Computed values

* ordered Ga<sub>0.5</sub>In<sub>0.5</sub>N in P4/mmm, no. 123, at 3 GPa: LDA volume 10.7 Å³/atom
* Zn3PAs in Cmme: PBEsol volume 18.8 Å³/atom
* BaPbZr<sub>2</sub>O<sub>6</sub> in Cm, no. 8: PBEsol calculated E<sub>g</sub> 3.46 eV
* Ga<sub>3</sub>Al<sub>3</sub>N<sub>5</sub>As in Cm, no. 8, +2% biaxial strain in the (001) plane: PBE volume 13.2 Å³/atom
* TaNb<sub>7</sub>C<sub>4</sub>N<sub>4</sub> in C2, no. 5: MACE-MPA-0 (machine-learned potential) wavenumber of the lowest-lying optical phonon at the Brillouin zone centre (negative if imaginary) 117.1 cm-1
* Co<sub>3</sub>Ge<sub>2</sub>Se<sub>2</sub> in R-3m, no. 166, +1.2% uniaxial strain along [0001]: PBEsol lattice parameter a 5.126 Å, c 13.23 Å, mass per unit volume 7.944 g/cm3, average nearest-neighbor distance ⟨d<sub>NN</sub>⟩ 2.351 Å, smallest first-neighbour distance of cobalt 2.247 Å, longest center-to-vertex distance in the Co coordination polyhedron 2.247 Å
* RuCo2NiSi8 in Cm, +4.5% shear strain between [001] and [010]: PBEsol calculated E<sub>g</sub> 0.00 eV
* ordered Mg<sub>0.5</sub>Hg<sub>0.5</sub>S in R3m, no. 160, +1.5% biaxial strain in the (0001) plane: HSE06@PBE calculated smallest direct gap 1.622 eV
* Pb<sub>3</sub>ZrTi<sub>2</sub>O<sub>9</sub> in Cmm2, no. 35, at 5 GPa: PET-OMAD-S (machine-learned potential) (remark: without LO-TO splitting) highest phonon wavenumber at q = 0 (without LO–TO splitting) 769 cm-1
* NbWAl<sub>10</sub> in P312, no. 149, -0.75% biaxial strain in the (0001) plane: PBEsol E(ε) − E(0) 1.465 meV/atom, average in-plane normal stress (+ tensile, − compressive) -2.041 GPa
* MgTe3 in P-421m, -3% biaxial strain in the (001) plane, other dimensions held: PET-MAD-S 1.6 (machine-learned potential) E(ε) − E(0) 21.73 meV/atom, average in-plane normal stress (+ tensile, − compressive) -3.588 GPa
* CoPd<sub>2</sub>Ni<sub>3</sub> in C2, no. 5, -3% uniaxial strain along [001]: EAM (force field) E(ε) − E(0) 4.657 meV/atom, σ<sub>uniaxial</sub> (tensile > 0) -3.936 GPa
* SnGeSb<sub>2</sub>Te<sub>5</sub> in Cm, no. 8, +1% biaxial strain in the (010) plane: LDA volume 31.5 Å³/atom
* BiVSe4 in P-6m2, +1.5% biaxial strain in the (0001) plane, other dimensions held: PBE+D3(BJ) D(E) averaged from about 0.2 eV below to about 0.2 eV above E<sub>F</sub> 0.528 states/eV per atom, spin polarisation in the vicinity of the Fermi level 6.55 %, maximum spin magnetic moment on a single atom 1.027 μ_B, E(ε) − E(0) 3.284 meV/atom, average in-plane normal stress (+ tensile, − compressive) 1.472 GPa
* SrTl in Pm-3m, no. 221: r2SCAN formation energy -0.51 eV atom⁻¹
* Hf<sub>2</sub>TaNbC<sub>4</sub> in C2/m, no. 12: PET-OMat-S (machine-learned potential) (remark: without LO-TO splitting) highest phonon wavenumber at q = 0 (without LO–TO splitting) 692 cm-1
* Pt<sub>7</sub>NiGe<sub>4</sub>Si<sub>4</sub> in Pm, no. 6, +1% biaxial strain in the (001) plane: PBE lattice parameter a 5.740 Å, lattice parameter b 3.677 Å, c 12.07 Å, mass per unit volume 11.91 g/cm3, average nearest-neighbor distance ⟨d<sub>NN</sub>⟩ 2.444 Å, smallest first-neighbour distance of germanium 2.500 Å
* ScBN2 in P3m1, at 5 GPa: r2SCAN lattice parameter a 3.039 Å, c 4.941 Å, mass per unit volume 3.520 g/cm3, average nearest-neighbor distance ⟨d<sub>NN</sub>⟩ 1.679 Å, d<sub>min</sub>(Sc–any atom) 1.964 Å
* Ca<sub>2</sub>H<sub>3</sub>AsO<sub>6</sub> in P-62m, no. 189: r2SCAN (remark: doubtful: two programs disagree under PBEsol) hole effective mass (harmonic mean over directions) 1.349 mₑ, elastic stiffness constant C<sub>44</sub> -47.77 GPa
* HfSn<sub>3</sub>S<sub>7</sub>Se, free-standing 2D crystal, on the lattice of TiSn3S7Se: HSE03 electron affinity (EA) 5.71 eV
* MgCdSn<sub>2</sub>O<sub>6</sub> in R3, no. 146, +3.6% shear strain between [11-20] and [0001]: PBE+D3(BJ) E(ε) − E(0) 2.387 meV/atom, shear component of the stress tensor 1.673 GPa
* AlGaNSb in Pc, no. 7: PBE smallest first-neighbour distance of nitrogen 1.904 Å, longest center-to-vertex distance in the N coordination polyhedron 2.172 Å
* Pd3Cd3Sb2 in Pm: LDA volume 18.7 Å³/atom
* NiSi in P6<sub>3</sub>/mmc, no. 194, started as NiAs type: PBEsol (remark: doubtful: it includes the strain energy of another functional's geometry) structural energy difference relative to the P213 form 16.43 meV/atom
* Cu2GaAlTe4 in I-4: LDA electron effective mass m* 0.05 mₑ
* rock-salt YSb: PBEsol mass per unit volume 6.105 g/cm3, average nearest-neighbor distance ⟨d<sub>NN</sub>⟩ 3.060 Å, lattice parameter a 6.120 Å, average distance from the Y site to its 6 nearest neighbors 3.060 Å [experimental value: density = 5.97 g/cm³ (cubic), a = 6.163 Å (rock salt, powder XRD refinement)]
* AgGaSeTe in P-6m2, no. 187: PBE+D3(BJ) formation energy -0.04 eV atom⁻¹
* TlPbBr<sub>3</sub> in Pm-3m, no. 221: MS2 electron effective mass m* 0.63 mₑ
* InNbO<sub>4</sub> in C2/m, no. 12: SCAN (remark: doubtful) electron effective mass m* 2.93 mₑ
* rhombohedral CdSnO<sub>3</sub>: PBEsol electron effective mass m* 0.16 mₑ
* TaSe<sub>2</sub>, free-standing 2D crystal: PBE E<sub>vac</sub> − E<sub>F</sub> 4.64 eV
* Au<sub>3</sub>InGe<sub>4</sub> in P-3m1, no. 164: PET-MAD-S 1.6 (machine-learned potential) (remark: without LO-TO splitting) highest phonon wavenumber at q = 0 (without LO–TO splitting) 175 cm-1